Calculated properties

Compound, Symmetry, Method, E_f [eV atom⁻¹], measured
spinel FeV2O4, -, DFT (r2SCAN), -2.3, -
antifluorite Mg2Si, -, DFT (PBE), -0.2, "formation enthalpy = -67 kJ/mol, or -0.23 eV/atom"
La2S3, Pnma, revPBE, -2.1, "formation enthalpy = -1184.1 kJ/mol (rhomb, 298 K)"
V4O7, P-1, LAK, -2.7, formation enthalpy = -635 kcal/mol (298 K)
ilmenite NiTiO3, "R-3, #148", rVV10, -2.3, formation enthalpy = -1202.4 kJ/mol (298 K)
K3Ta2AsSe11, "Cc, #9", revPBE+D3, -0.7, -
K2Si2O5, "Cc, #9", rVV10, -2.6, "formation enthalpy = -2508.7 kJ/mol (monoclinic, 298 K)"
Be3Mn4Si3O12S, "P-43n, #218", vdW-DF-cx, -2.3, -
EuPd2Si2, "I4/mmm, #139", B3LYP, -0.7, -
L12 FeNi3, "Pm-3m, #221", rVV10, -0.1, -
YbB6, Pm-3m, HSEsol, -0.4, -
LuNiSi3, "Cmmm, #65", MS2, -0.5, -
CsCl-type RhGa, -, DFT (r2SCAN), -0.7, "formation enthalpy = -146.4 kJ/mol (powder, high-temperature direct synthesis calorimetry)"
alpha-VIr, -, optB88-vdW, -0.6, -
orthorhombic SnSe, "Pnma, #62", vdW-DF2, -0.5, "formation enthalpy = -92 kJ/mol, or -0.477 eV/atom (298 K)"
Sc2Al, P63/mmc, LAK, -0.4, -
Ba2YGaTe5, Cmc21, BLYP, -1.4, -
Lu5In3, "P63/mcm, #193", r²SCAN+rVV10, -0.5, -
Pb2VO2(SeO3)2Cl, "P21, #4", "HSE06, corrected for spin-orbit coupling", -1.3, -
orthorhombic PtSi, Pnma, "MACE-MPA-0 (a learned potential that was trained on PBE), at its own relaxed structure and not DFT's", -0.7, formation enthalpy = -120 kJ/mol (298.15 K)
Lu5Sn3, "P63/mcm, #193", vdW-DF3-opt2, -0.7, -
GaSb-I, -, vdW-DF2, -0.2, formation enthalpy = -41.9 kJ/mol
Ba3Ho2P4S16, "Pbcn, #60", PBE+D3, -1.2, -
chalcopyrite ZnSnSb2, -, DFT-LDA, 0.0, -